Computed values

| Crystal | Symmetry | Case | Functional | Theoretical band gap [eV] | observed |
|---|---|---|---|---|---|
| ordered In0.25Ga0.75Te0.75Se0.25 | P3m1 | ε_biax = -1.5% in the (0001) plane | HLE17 | 1.06 | - |
| Ba2KSbO5 | Immm | - | GW (G0W0 from HSE06) | 4.91 | - |
| BeMg2Se3 | Cc | keeping the Mg2BeS3 lattice | HSEsol+SOC | 3.25 | - |
| ZrMgK2S4 | P2/m | - | r2SCAN | 1.56 | - |
| ordered BeZn2STe0.5Se1.5 | C2 | - | revPBE0 | 3.49 | - |
| ZnBe3S3Se | R3m | - | SOGGA11-X | 4.50 | - |
| PbZrTe | P4/nmm | - | HSE06 | 0.00 | - |
| YPb2 | Cmcm | +0.75% biaxial strain in the (100) plane | HSEsol+SOC | 0.00 | - |
| Nb4PdAg | Cmmm | - | HISS+SOC | 0.00 | - |
| KSnBr3 | R3c | - | HSE06 | 3.04 | - |
| vacancy-ordered double perovskite SnRb2Cl6 | Fm-3m | +2% axial strain in the [001] direction | LDA | 2.21 | unstrained SnRb2Cl6 (Fm-3m): optical gap 4.42 eV (powder, diffuse reflectance) |
| CsCl-type RhSc | - | - | HSE06 | 0.00 | band gap 0 eV (CsCl type, a metal, no gap) |